When hcp Fe [P63/mmc] (+2% uniaxial strain along [1-100]) is calculated with TM, the volume is 10.0 Å³/atom. As measured, unstrained Fe (Im-3m) has a volume of 11.70 Å³/atom (8 K, diffraction).
We ran DFT-PBEsol on Ti2VCN2 [I4mm] (at 8 GPa) and found that its density of states within about 0.4 eV of the Fermi level is 0.454 states/eV per atom.
We ran DFT-HSE06 on Sc3YSe3S3 [R3] and found that its density is 3.914 g/cm³, its mean distance to the nearest neighbour is 2.626 Å, its lattice constant a is 6.716 Å, its lattice constant c is 18.14 Å and its mean distance from the Y site to its 6 nearest neighbours is 2.797 Å.
When Sr2RuPd3Ga4 [P-4m2] is calculated with PET-OMat-S (machine-learned potential), the elastic constant C44 is 29.45 GPa, the Poisson's ratio (Hill average) is 0.349, the longitudinal speed of sound in a polycrystal is 3.995 km/s, the transverse speed of sound in a polycrystal is 1.926 km/s and the elastic Debye temperature is 236.4 K.